Ag2HgSnSe3Te in No. 8
functional: MACE-MPA-0+D3(BJ) (machine-learned potential)
mean atomic volume: 29.1 Å3/atom

TiCu2Al in No. 123
functional: PET-OMat-S (machine-learned potential)
mean atomic volume: 13.8 Å3/atom
expt.: TiCu2Al (Fm-3m): volume = 13.66 Å³/atom (diffraction)

Pd3CoPtNi5 in No. 6
functional: SevenNet-l3i5 (machine-learned potential)
mean atomic volume: 12.9 Å3/atom

Zr2Nb5 in No. 139
functional: DFT (PBEsol)
mean atomic volume: 18.8 Å3/atom

Pt3Mn4 in R3, at 20 GPa
functional: MACE-MPA-0 (machine-learned potential)
remark: not the ground state
mean atomic volume: 12.7 Å3/atom

HfFe2B2 in No. 139, (001) biaxial strain, ε = -0.75%
functional: MACE-MPA-0 (machine-learned potential)
mean atomic volume: 10.3 Å3/atom

LiAgC2 in No. 187
functional: DFT (PBEsol)
mean atomic volume: 16.1 Å3/atom

AgAl2S3I in No. 8
functional: HSE06 hybrid DFT
mean atomic volume: 24.9 Å3/atom

Hf3Cu in No. 123
functional: DFT (PBEsol)
mean atomic volume: 18.9 Å3/atom

Bi2RuTiO6 in No. 12, 8 GPa
functional: r2SCAN meta-GGA
mean atomic volume: 12.0 Å3/atom

In7P2AsSb4 in No. 160
functional: DFT (PBEsol)
mean atomic volume: 31.0 Å3/atom

B2 VRu in No. 221, starting model isostructural with CsCl
functional: DFT (PBEsol)
mean atomic volume: 13.1 Å3/atom
expt.: volume = 13.37 Å³/atom (diffraction)

Be2SnSiPAs3 in No. 1
functional: HSE06 hybrid DFT
mean atomic volume: 19.8 Å3/atom

In2Ag2Sn3 in No. 139
functional: PET-OMat-S (machine-learned potential)
mean atomic volume: 24.5 Å3/atom

FeCo2Al4 in No. 139
functional: DFT (PBEsol)
mean atomic volume: 12.7 Å3/atom

SrMg2AlGe in No. 107
functional: DFT (PBEsol)
mean atomic volume: 23.9 Å3/atom

C5H3I2N in No. 42, 2 GPa
functional: rVV10
mean atomic volume: 14.2 Å3/atom
expt.: C5H3I2N (Fmm2) at ambient pressure: volume = 16.30 Å³/atom (148 K, diffraction)

Ni2PdIn2 in No. 156
functional: r²SCAN+rVV10
mean atomic volume: 16.2 Å3/atom

fluorite-type AuIn2, (110) biaxial strain, ε = +3%
functional: r2SCAN meta-GGA
mean atomic volume: 24.4 Å3/atom
expt.: unstrained AuIn2 (Fm-3m): volume = 22.91 Å³/atom (diffraction)

TiNb2Ga3 in Cmmm
functional: DFT (PBEsol)
mean atomic volume: 15.7 Å3/atom

NbRu4Al3 in No. 65
functional: HSE06 hybrid DFT
mean atomic volume: 13.7 Å3/atom

In4GaScN6 in No. 143
functional: r2SCAN meta-GGA
mean atomic volume: 14.7 Å3/atom

CaFe2Si2 in No. 139, -1% uniaxial strain parallel to [001]
functional: DFT (PBEsol)
mean atomic volume: 14.8 Å3/atom

rhodium (Rh) in No. 229
functional: MEAM (force field)
mean atomic volume: 14.4 Å3/atom
expt.: Rh (Fm-3m): volume = 13.75 Å³/atom (diffraction)